tetragonal La2Ir4GaAs3 (P-4m2)
functional: DFT (r2SCAN)
lanthanum 5d occupation number per atom: 2.2
centre of gravity of the occupied La 5d states with respect to the Fermi energy: -3.06 eV
lanthanum 4f occupation number per atom: 0.2
centre of gravity of the occupied La 4f states with respect to the Fermi energy: -2.09 eV
iridium 5d occupation number per atom: 7.9
centre of gravity of the occupied Ir 5d states with respect to the Fermi energy: -3.19 eV

tetragonal Sc5Ni2PtIn2 (P4/mbm)
functional: DFT (r2SCAN)
width of the hyperbolic region: 0.00 eV
mean interband ε″ (800–2500 nm): 41

SrCrO4 (I41/amd)
functional: DFT (r2SCAN)
computed energy gap: 2.76 eV
experiment: SrCrO4 (monazite-type, P21/c): band gap = 2.45 eV (optical absorption)

monoclinic Fe2Cr3O12 (P2_1/c)
functional: hybrid DFT (HSE06)
computed energy gap: 3.22 eV

W4BeB3 (Pmm2)
functional: DFT (r2SCAN)
bare plasma frequency ω_pl: 6.09 eV
r.m.s. Fermi speed: 6.45 ×10⁵ m/s
ρ·λ: 9.52 ×10⁻¹⁶ Ω m²
ω_p,min: 5.40 eV
largest principal plasma frequency: 6.80 eV
ρλ product along the best axis: 7.35 ×10⁻¹⁶ Ω m²

trigonal NaSnSbTe3 (P3m1)
functional: r²SCAN+rVV10
conduction-band density-of-states effective mass: 0.22 m₀
N_C (300 K): 2.5e+18 cm⁻³
energy separation between the two lowest conduction bands: 0.34 eV
hole mass: 0.56 m₀
DOS effective mass m*_DOS (holes): 1.4 m₀
hole effective density of states (Nv) at room temperature: 4e+19 cm⁻³

trigonal CeCrSbO6 (P-31c)
functional: r²SCAN+U
V/N: 12.5 A^3/atom

tetragonal Zr5SnP2 (I4/mcm)
functional: DFT (r2SCAN)
Zr–P nearest-neighbor distance: 2.65 angstrom
Zr–Sn nearest-neighbor distance: 3.01 angstrom